{"formula": "YZnAsO", "sg": "R-3m", "case": "(11-20) surface, 7.8 Å film", "xc": "HSE06 hybrid DFT", "calculated E_gap [eV]": 1.87, "measured": "bulk YZnAsO (P4/nmm): band gap = 1.9 eV (optical)"}
{"formula": "monoclinic NaMoO3F", "sg": "P21/m, no. 11", "case": "(010) facet, film 7.4 angstroms in thickness", "xc": "HSE06@PBE", "calculated E_gap [eV]": 5.14}
{"formula": "monoclinic Pd2Zn3Al2", "sg": "C2/m, no. 12", "case": "(001) facet, film 12.6 angstroms in thickness", "xc": "BLYP", "calculated E_gap [eV]": 0.00}
{"formula": "trigonal Mg2SiO4", "sg": "P-3m1, no. 164", "xc": "r²SCAN-L", "calculated E_gap [eV]": 5.25, "measured": "Mg2SiO4 (forsterite, olivine, Pnma): band gap = 8.8 eV (approximate)"}